First-principles data

| crystal | space group | case | method | remark | result | measured |
|---|---|---|---|---|---|---|
| Pb3Se2Te | C2/c, no. 15 | - | PET-OMAD-S (machine-learned potential) | - | ΔHf -0.5 eV per atom | - |
| GaTe | - | As substituting for Te in a sheet, 1 in 18 | PBEsol | - | a 4.060 Å; thickness t measured between outermost atomic centres 5.032 Å; avg. dopant–NN distance (3 neighbors) 2.439 Å; areal strain based on area per atom 0.098 % | - |
| ZnCoO2 | P-4m2, no. 115 | neutral O self-interstitial (O_i), cell size N_atoms = 32 | PBEsol | - | average DOS within approximately ±0.4 eV of the Fermi level 0.460 states/eV per atom; total spin magnetic moment of the cell 0.000 μ_B; largest on-site spin moment 2.094 μ_B | - |
| manganous sulfide | Fm-3m, no. 225 | (001) face, 9.9 Å slab | LDA | not the ground state | average DOS within approximately ±0.2 eV of the Fermi level 0.791 states/eV per atom; spin polarization ratio near the Fermi energy -33.53 %; largest on-site spin moment 3.716 μ_B | - |
| BiSbSe3 | Pnma, no. 62 | (100) face, 17.4 Å slab | HSE06@PBE | - | calculated Eg 1.4 eV | - |
| Ge2Si | P3m1, no. 156 | neutral missing Si atom (v_Si) (site 4 of 4), Ge-rich limit, 48-atom supercell | SCAN | doubtful: it includes the strain energy of another functional's geometry | formation energy 2.6 eV | - |
| Zn4Be2Te2SSe3 | Cm, no. 8 | - | PBE+D3 | doubtful: it includes the strain energy of another functional's geometry | alloy formation enthalpy from the P1 parent compounds Be2Zn4S3Se3 and Be2Zn4Te3Se3 43.77 meV atom⁻¹ | - |
| Hf2N2ClBr | R3m, no. 160 | - | PBE+D3(BJ) | - | calculated Eg 2.0 eV | - |
| Ti5Ge3 | P6_3/mcm, no. 193 | neutral C interstitial defect (C_i), Ti-rich limit, 32-atom supercell | PW91 | doubtful: it includes the strain energy of another functional's geometry | formation energy -2.3 eV | - |
| GaAuLi2 | F-43m, no. 216 | (110) face, 10.9 Å slab | LDA | doubtful: it includes the strain energy of another functional's geometry | E_surf 1.2 J m-2 | - |
| B3P2Sb | P3m1, no. 156 | (11-20) face, 8.5 Å slab | LDA | doubtful: it includes the strain energy of another functional's geometry | E_surf 1.6 J m-2 | - |
| Mo2TiHfSi4 | C2/m, no. 12 | (100) face, 12.5 Å slab | PBEsol | - | E_surf 2.5 J m-2 | - |
| Th2SeS5 | Pm, no. 6 | two-dimensional structure, 2-layer | SevenNet-l3i5+D3(BJ) (machine-learned potential) | - | energy of cleavage 0.3 J m-2 | - |
| CdCa3N2I2 | Cmm2, no. 35 | - | PET-OMat-S (machine-learned potential) | - | GH 7.03 GPa; Hill Young's modulus EH 19.60 GPa; maximum zone-centre vibrational frequency of the computational cell 491.3 cm^-1 | - |
| Zn4CdMgO5Cl | P1, no. 1 | close dopant pair | PBEsol | doubtful | pairwise interaction energy ΔE_int (positive = repulsive) 0.661 eV | - |
| GaInSeTe | R3m, no. 160 | two-dimensional structure, 3-layer | LDA | doubtful | VBM depth below vacuum 4.9 eV | - |
| Cd2CaAs2 | P-3m1, no. 164 | (11-20) face, 8.9 Å slab | HSE06@PBE | - | electron affinity 3.7 eV | - |
| TiHf3S8 | P2/m, no. 10 | - | r²SCAN+D3(BJ) | doubtful | effective mass of electrons 0.79 m0 | - |
| CoAgAl2 | P4/mmm | (110) surface, 8.1 Å film | vdW-DF-C09 | - | magnetic moment 0.0 Bohr magnetons per atom | - |
| SnSi2N4 | Pm, no. 6 | - | r2SCAN | - | ΔHf -0.6 eV per atom | - |
| GeAsSe | - | two-dimensional structure | HSE03 | - | VBM depth below vacuum 6.1 eV | - |
| BeK4PAs | R3m, no. 160 | neutral antisite Be on the P sublattice (Be_P), cell size N_atoms = 28 | PBE | doubtful | total spin magnetic moment of the cell 3 μ_B; largest on-site spin moment 0.400 μ_B | - |
| SnGe3 | P3m1, no. 156 | neutral H interstitial defect (H_i), Ge-rich limit, 32-atom supercell | SevenNet-l3i5+D3(BJ) (machine-learned potential) | - | formation energy 0.7 eV | - |
| zinc-blende AlAs | F-43m | S substituting for As, 1 in 16 | r²SCAN+D3(BJ) | doubtful | total spin magnetic moment of the cell 0.001 μ_B; largest on-site spin moment 0.000 μ_B | - |
| 1T-titanium(IV) selenide | P-3m1, no. 164 | -3.6% biaxial strain in the (0001) plane | PBE+D3(BJ) | - | average DOS within approximately ±0.4 eV of the Fermi level 0.354 states/eV per atom | - |
| polar orthorhombic zirconium(IV) oxide | - | - | r2SCAN | doubtful: it includes the strain energy of another functional's geometry | ΔHf -3.8 eV per atom | ZrO2 (monoclinic, P21/c): formation enthalpy -1080 kJ/mol (298 K) |
| KC | Immm, no. 71 | - | HSE03 | - | calculated Eg (direct) 4.279 eV | - |
| IrLaSi3 | I4mm, no. 107 | Al substitutional on Si (Al_Si) (5-fold site), 1 out of 15 | vdW-DF-cx | - | average DOS within approximately ±0.4 eV of the Fermi level 0.316 states/eV per atom | - |
| chromium(III) oxide chloride | Pmmn, no. 59 | - | vdW-DF-C09 | - | effective mass of electrons 1.18 m0 | - |
| Al5Ag | P2/m, no. 10 | (001) face, 6.9 Å slab | PBE+D3(BJ) | doubtful: it includes the strain energy of another functional's geometry | E_surf 1.2 J m-2 | - |
| rock-salt LaP | Fm-3m | - | PET-OMAD-S (machine-learned potential) | - | volume 27 Å3/atom | volume 27.18 Å³/atom (diffraction) |
| Rh2CuN2Cl2 | R3m, no. 160 | neutral antisite Rh on the Cu sublattice (Rh_Cu) (3-fold site), 28-atom cell, chemical potentials of the pure elements | PET-OMAD-S (machine-learned potential) | - | formation energy 0.3 eV | - |